## BaAg2O2 (space group I4_1/amd)
r²SCAN results
minimum optical phonon frequency ω_min at the Γ point (imaginary modes negative): 33.71 cm-1

## Ga4NAs3 (space group Amm2)
WC results
V/N: 20.0 Å³ per atom

## kesterite Cu2ZnGeS4 (space group I-4)
HSE results
minimum optical phonon frequency ω_min at the Γ point (imaginary modes negative): 77.01 cm-1

## Fe5Co (space group P-62m)
HSE results
computed VBM–CBM gap: 0.00 eV

## 2H-SiGe, 2 GPa
Tersoff (force field) results
remark: without LO-TO splitting
highest Γ-point phonon frequency: 459 cm-1
experimental value: Si0.5Ge0.5 (diamond-type random alloy, Fd-3m): highest zone-centre phonon 490 cm⁻¹ (film, 300 K, Raman scattering)

## TiGe (space group Immm)
r²SCAN results
remark: without LO-TO splitting
highest Γ-point phonon frequency: 320 cm-1

## Ba2PtH4 (space group I4/mmm)
PET-OMat-S (machine-learned potential) results
G_VRH: 11.04 GPa
Young's modulus E in the Hill approximation: 29.94 GPa
c11: 65.15 GPa
c12: 19.31 GPa
c13: 23.37 GPa
c33: 49.80 GPa

## K2PdF3Cl (space group Amm2)
PET-MAD-S 1.6 (machine-learned potential) results
minimum optical phonon frequency ω_min at the Γ point (imaginary modes negative): 64.68 cm-1